DFT results

PBE+U predicts that CsCoGaF6 [#74] has a formation energy of -2.85 eV/atom.

LDA predicts that SnSiO4 [#65] has a me* of 0.27 mₑ.

PBEsol predicts that SrHfTa2O8 [#8] ((001) plane strained biaxially by +1.5%, remaining dimensions unchanged) has a mean nearest-neighbour (NN) spacing of 1.980 Å, a shortest O nearest-neighbour distance of 1.832 Å and a longest O–neighbour distance in the first coordination sphere of 2.123 Å.

PBE gives ZB GaAs a longitudinal wave speed cL in a polycrystal of 4.680 km/s, a transverse acoustic velocity vT in polycrystalline form of 2.798 km/s and a Debye temperature ΘD from the average sound velocity of 318.5 K. In the lab, it shows a longitudinal speed of sound of 5.15 km/s (acoustic velocity for backward Brillouin scattering), a transverse speed of sound of 3.35 km/s (single crystal, 300 K, piezoelectrically active shear mode) and a Debye temperature of 350 K.

r2SCAN predicts that Mn [Im-3m] (remark: not the ground state) has a magnetization M of 1.10 μ_B/atom.

PBEsol gives Ca6AuSiN2 [#225] (remark: without LO-TO splitting) a highest-frequency Γ mode without LO–TO splitting of 412 cm⁻¹.

rSCAN predicts that WMoSeTe3 [#156] ((0001) biaxial strain, ε = +1%) has a computed energy band gap of 0.52 eV.

rSCAN predicts that wurtzite ZnSe [#186] ((0001) biaxial strain, ε = -0.75%) has a computed min. direct gap of 1.940 eV. In the lab, unstrained ZnSe (wurtzite, P63mc) shows a band gap of 2.8 eV.

LAK predicts that In4PAs3 [Cm] has a me* of 0.04 mₑ.

revPBE predicts that GaB2As3 [#44] ((001) biaxial strain, ε = -0.5%) has a volume per atom of 17.2 A^3/atom.

r2SCAN gives Pb2STe [#25] ((100) biaxial strain, ε = -3%) a computed energy band gap of 0.68 eV.

SevenNet-l3i5+D3(BJ) (machine-learned potential) predicts that Bi2Te3 [#166] has a bulk modulus B of 36 GPa. Experimentally, it has a bulk modulus of 28.1 GPa (powder, equation-of-state fit below 3.2 GPa).

PBE predicts that ZnZrO3 [#161] (constrained to the ZnTiO3 lattice) has a mean nearest-neighbour (NN) spacing of 1.963 Å and a mean Zr-site bond distance (CN = 3) of 1.996 Å.

revTPSS predicts that TaNbAsP [Pmm2] (-0.75% biaxial strain in the (001) plane) (remark: doubtful) has a D(E) averaged from about 0.2 eV below to about 0.2 eV above EF of 0.114 states/eV per atom.

r2SCAN predicts that Ba2ZrTiO6 [#225] has a formation energy of -3.56 eV/atom.

PBE+D3(BJ) gives Hf2S2SeTe [#6] (-1.5% [010] uniaxial strain) a volume per atom of 23.9 A^3/atom.

PW91 gives MgZnO2 [#156] a computed energy band gap of 1.92 eV. In experiments on Mg0.5Zn0.5O (alloy), the band gap is 4.5 eV (film).

LDA gives MgZnGe2O6 [#146] a formation energy of -2.21 eV/atom.

r2SCAN+rVV10 gives GeSi3C4 [#25] ((001) biaxial strain, ε = -3%) a length of lattice vector a of 2.524 Å, a unit-cell edge length b of 2.767 Å, a cell parameter along the c axis of 12.25 Å, a ρ of 3.978 g cm⁻³, a mean nearest-neighbour (NN) spacing of 1.845 Å and a shortest C nearest-neighbour distance of 1.522 Å.

PBE+U predicts that Gd3Zn6Ga2 [#107] has a volume per atom of 19.5 A^3/atom.

PET-OMAD-S (machine-learned potential) predicts that T-YTaO4 [I41/a] has a lowest zone-center optical phonon frequency (negative if imaginary) of 72.02 cm⁻¹.

GFN1-xTB (tight binding) gives Ge4Si [#74] ((001) biaxial strain, ε = -3%) a volume per atom of 23.1 A^3/atom.

rigid-ion Morse (force field) predicts that tetragonal SrTiO3 [#140] ((001) biaxial strain, ε = -3.6%) (remark: doubtful) has a volume per atom of 11.7 A^3/atom. Experiment gives unstrained SrTiO3 (I4/mcm) a volume of 11.84 Å³/atom (diffraction).

PET-OMat-S+D3(BJ) (machine-learned potential) predicts that Sc3InN4 [#10] has a volume per atom of 11.6 A^3/atom.